{"formula": "Nb3WFe2", "sg": "P4/mmm", "case": "ferromagnetic configuration", "xc": "HSE", "calculated energy band gap [eV]": 0.00}
{"formula": "K2SI3Br3", "sg": "Fmm2", "xc": "LDA", "average volume per atom [Å3/atom]": 31.1}
{"formula": "Li3In2", "sg": "R-3m", "case": "-1% biaxial strain in the (0001) plane", "xc": "GGA-PBEsol", "DOS within ~0.2 eV of E_F [states/eV per atom]": 0.202, "strain energy [meV/atom]": 1.502, "mean in-plane stress (negative in compression) [GPa]": -1.089}
{"formula": "ErAuZn4", "sg": "F-43m", "xc": "HSE", "calculated energy band gap [eV]": 0.00}
{"formula": "CaNb2S6", "sg": "C2/m", "case": "-1% axial strain in the [100] direction", "xc": "PET-OMat-S (machine-learned potential)", "average volume per atom [Å3/atom]": 24.9}
{"formula": "As4Te5", "sg": "P21/m", "case": "at 2 GPa", "xc": "rev-vdW-DF2", "average volume per atom [Å3/atom]": 28.2}
{"formula": "Ta2Pt2GeSi", "sg": "Pmc21", "xc": "MACE-MPA-0 (machine-learned potential)", "bulk elastic modulus [GPa]": 246}
{"formula": "Y6In2O", "sg": "Fm-3m", "xc": "MACE-MPA-0 (machine-learned potential)", "formation energy [eV/atom]": -0.92}
{"formula": "Cu3MnO4", "sg": "Cmmm", "xc": "GGA-PBEsol", "calculated energy band gap [eV]": 0.00}
{"formula": "ZrAgGe2", "sg": "P4/nmm", "xc": "PET-OMat-S (machine-learned potential)", "frequency of the lowest Γ-point optical mode (negative values denote imaginary frequencies) [cm⁻¹]": 73.39}
{"formula": "Al2B4N3As3", "sg": "Amm2", "xc": "DD-PBE0+SOC", "calculated direct gap E_g,dir [eV]": 1.382}
{"formula": "C14H4Br6N4", "sg": "P-1", "xc": "HSE06+D3(BJ)", "remark": "without LO-TO splitting", "maximum zone-center phonon frequency (no LO-TO splitting) [cm⁻¹]": 3220}
{"formula": "C18H10Cl2O2S2", "sg": "P-1", "case": "at a pressure of 1 GPa", "xc": "vdW-DF-cx", "calculated energy band gap [eV]": 1.24, "experiment": "C18H10Cl2O2S2 (P-1) at ambient pressure: optical gap = 2.08 eV (295 K, optical spectroscopy)"}
{"formula": "InAl6P7", "sg": "R3m", "case": "-2% axial strain in the [11-20] direction", "xc": "GGA-PBEsol", "average volume per atom [Å3/atom]": 20.9}
{"formula": "Ru3Co3Ni", "sg": "I4mm", "xc": "r²SCAN", "remark": "doubtful", "average volume per atom [Å3/atom]": 12.3}
{"formula": "LiSr2AuO4", "sg": "P4/mmm", "xc": "WC", "calculated direct gap E_g,dir [eV]": 1.336}
{"formula": "Ta3Nb4C2N5", "sg": "R3m", "xc": "r²SCAN", "average volume per atom [Å3/atom]": 10.9}
{"formula": "B1 NaCl", "xc": "GGA-PBEsol", "average volume per atom [Å3/atom]": 21.9, "experiment": "volume = 22.19 Å³/atom (diffraction)"}
{"formula": "Cu2FeAlO4", "sg": "P-3m1", "xc": "PET-OMat-S (machine-learned potential)", "shear modulus (VRH average) [GPa]": 72.57, "modulus of elasticity (Hill average) [GPa]": 186.7, "elastic stiffness coefficient c11 [GPa]": 265.4, "elastic stiffness coefficient c12 [GPa]": 44.64, "elastic stiffness coefficient c13 [GPa]": 66.54, "elastic stiffness coefficient c33 [GPa]": 477.5}
{"formula": "Co3AlNi4", "sg": "P2/m", "xc": "r²SCAN", "total magnetic moment per atom [μB/atom]": 0.90}
{"formula": "HfZrTiSe6", "sg": "Cm", "case": "+1% axial strain in the [100] direction", "xc": "HSE06+D3", "lattice constant a [Å]": 19.32, "cell parameter along the b axis [Å]": 3.686, "lattice constant c [Å]": 6.238, "mass density [g/cm^3]": 5.919, "average nearest-neighbor distance [Å]": 2.608, "distance from zirconium to the closest atom in its first coordination shell [Å]": 2.666}
{"formula": "Ag2ZnSiSe2Te2", "sg": "C2", "xc": "MACE-MPA-0 (machine-learned potential)", "formation energy [eV/atom]": -0.28}
{"formula": "alpha-Ti", "sg": "P63/mmc", "case": "+4.5% shear strain between [0001] and [11-20]", "xc": "r²SCAN", "remark": "doubtful: the average over energy may be far from the value at the Fermi level itself, and can even change the other way", "DOS within ~0.2 eV of E_F [states/eV per atom]": 0.967}
{"formula": "Hf3Nb3Pt2", "sg": "Pmm2", "xc": "r²SCAN", "lattice constant a [Å]": 5.214, "cell parameter along the b axis [Å]": 5.331, "lattice constant c [Å]": 5.265, "mass density [g/cm^3]": 13.67, "average nearest-neighbor distance [Å]": 2.695, "distance from niobium to the closest atom in its first coordination shell [Å]": 2.601}
{"formula": "Mg4Pt2Ag", "sg": "R-3m", "case": "(0001) in-plane biaxial strain of -1.6%", "xc": "MN12-L", "DOS within ~0.2 eV of E_F [states/eV per atom]": 0.360}
{"formula": "W3C2", "sg": "Cmcm", "xc": "rev-vdW-DF2", "calculated energy band gap [eV]": 0.00}
{"formula": "InHf3Bi5", "sg": "P6/mmm", "xc": "GGA-PBEsol", "remark": "doubtful", "DOS within ~0.2 eV of E_F [states/eV per atom]": 0.654}
{"formula": "Mn2Pt3Ni5", "sg": "P4/mmm", "xc": "GGA-PBEsol", "lattice constant a [Å]": 2.698, "lattice constant c [Å]": 16.95, "mass density [g/cm^3]": 13.30, "average nearest-neighbor distance [Å]": 2.519}
{"formula": "LaInS2", "sg": "R-3m", "case": "+3% biaxial strain in the (0001) plane, other dimensions held", "xc": "GGA-PBEsol", "remark": "doubtful", "electron band mass [m_0]": 0.84}
{"formula": "beta-cristobalite SiO2", "sg": "I-42d", "case": "(100) in-plane biaxial strain of -2.4%", "xc": "LDA", "average volume per atom [Å3/atom]": 12.4, "experiment": "unstrained SiO2 (P3221): volume = 12.56 Å³/atom (298 K, diffraction)"}
{"formula": "BaIrRhO6", "sg": "P312", "xc": "vdW-DF-C09", "calculated energy band gap [eV]": 0.00}
{"formula": "ordered YSi1.25Ge0.75", "sg": "C2", "xc": "r²SCAN", "mass density [g/cm^3]": 4.907, "average nearest-neighbor distance [Å]": 2.601, "lattice constant a [Å]": 5.614, "cell parameter along the b axis [Å]": 15.34, "lattice constant c [Å]": 5.613, "angle between the a and c axes of the conventional cell [deg]": 91.32}